Calculated properties

Crystal; Space group; Theory; Remark; Cell volume per atom [Å³ per atom]; experiment
rhombohedral AgRbC2N2; R-3; DFT (PBE); -; 27.6; -
monoclinic V2CdMnO7; C2; r2SCAN meta-GGA; not the ground state; 13.2; -
rhombohedral GaInSbAs; R3m; DFT (PBE); -; 30.1; -
trigonal Zn2SeTe; P3m1; DFT (PBE); -; 26.6; -
Bi2Sb2SeTe5; Pm; PBE+D3(BJ); -; 31.7; -
orthorhombic WZrSi; Ima2; MACE-MPA-0 (machine-learned potential); -; 16.5; -
monoclinic NiCoHfSi2; C2/m; r2SCAN meta-GGA; -; 13.2; -
SnSSe; C2/m; PET-OMat-S+D3(BJ) (machine-learned potential); -; 24.3; -
cubic Au (gold); Fm-3m; DFT (PBE); -; 18.2; volume = 16.96 Å³/atom (diffraction)
rhombohedral SmNaS2; R-3m; PET-OMat-S (machine-learned potential); -; 24.1; -
monoclinic Bi4Sb2Te9; Cm; PET-MAD-S 1.6+D3(BJ) (machine-learned potential); -; 34.3; -
monoclinic Ni3CoGe2Si2; Pm; PET-OMat-S (machine-learned potential); -; 12.8; -
monoclinic GaAlAsSb; Pm; DFT (PBEsol); -; 25.8; -
A-type lutetium sesquioxide; P-3m1; PET-OMAD-S (machine-learned potential); -; 12.3; Lu2O3 (I213): volume = 13.94 Å³/atom (diffraction)
rhombohedral BiAu5; R32; DFT (PBE); -; 20.1; -
cubic AgSe; F-43m; CHGNet 0.3.0 (machine-learned potential); -; 27.2; -